formula  space group  system  functional  remark  energy of formation [eV per atom]  experiment
Bi2O2Se  I4/mmm  -  PBE+D3(BJ)  doubtful: it includes the strain energy of another functional's geometry  -1.03  formation enthalpy -437.7 kJ/mol (298 K, temperature dependence of measured decomposition pressure)
W2MoSi6  C222  -  PET-MAD-S 1.6+D3(BJ) (machine-learned potential)  -  -0.37  -
SnGeSSe  Pmc21  sheet, 1 layer  PET-OMAD-S (machine-learned potential)  doubtful: it includes the strain energy of another functional's geometry  -0.25  -
In2ScAlN4  Cm, #8  -  PET-OMat-S (machine-learned potential)  -  -0.70  -
IrRhAl2  P4/mmm, #123  -  PBEsol  -  -1.02  -
TiVGe2Si2  F222  -  r2SCAN  -  -0.34  -
CaMg3Te8  R-3  -  PBEsol  -  -0.67  -
BaCeO2F2  R3m  -  r2SCAN  doubtful: it includes the strain energy of another functional's geometry  -3.79  -
ThBiSe  P4/nmm, #129  -  r2SCAN+rVV10  doubtful: it includes the strain energy of another functional's geometry  -1.29  -
Sb4SeTe5  Cm  -  PET-OMat-S (machine-learned potential)  -  -0.15  -
Ag11CuSn4  Pmm2  -  PBE+D3  doubtful: it includes the strain energy of another functional's geometry  -0.03  -
NiIn4  Ccce  -  PBE  -  -0.04  -
Sc4AlInN6  C2/m, #12  -  SevenNet-0 (machine-learned potential)  -  -1.44  -
MnFeGa2F10  C2/m, #12  -  PBE  -  -2.37  -
TiCoSi  P-62m, #189  -  MACE-MPA-0 (machine-learned potential)  -  -0.80  -
zircon-type TbVO4  -  -  PBEsol  -  -3.07  -
HgZn3Se4  Cm, #8  -  PET-MAD-S 1.6 (machine-learned potential)  -  -0.69  -
NbTiGe2  Cmmm  -  PBE  -  -0.35  -
V3NbO10  Amm2, #38  -  RPBE  doubtful: it includes the strain energy of another functional's geometry  -2.25  -
CuSnO2  P4mm, #99  -  PBEsol+D3  doubtful: it includes the strain energy of another functional's geometry  -0.82  -
L12 CdPt3  -  -  PBEsol  -  -0.17  -
1T-TiSe2  -  nanosheet, 1-layer slab  PET-OMAD-S (machine-learned potential)  doubtful: it includes the strain energy of another functional's geometry  -1.12  -
TaNbTi6Si8  Fmmm, #69  -  AM05  doubtful: it includes the strain energy of another functional's geometry  -0.57  -
anticotunnite Na2S  -  -  PBEsol  -  -1.05  Na2S (cubic, Fm-3m): formation enthalpy -372 kJ/mol (298 K)
In3PSb2  P3m1, #156  -  SevenNet-l3i5 (machine-learned potential)  -  -0.12  -
GeNiSi  F-43m, #216  -  PBEsol  -  -0.30  -
CsRb6Na5O12  Pmm2  -  MACE-MPA-0 (machine-learned potential)  -  -1.09  -
Li4AuCuSb2  R3m, #160  -  optB88-vdW  doubtful: it includes the strain energy of another functional's geometry  -0.49  -
WTiTe4  -  nanosheet  PBEsol  -  -0.26  -
Sn2PbO4  P42/mbc  -  r2SCAN  -  -1.19  -
Ge3Sn2SiN8  Pm  -  PBEsol  doubtful  -0.13  -
C11b HfPd2  -  -  PBEsol  doubtful: it includes the strain energy of another functional's geometry  -0.80  -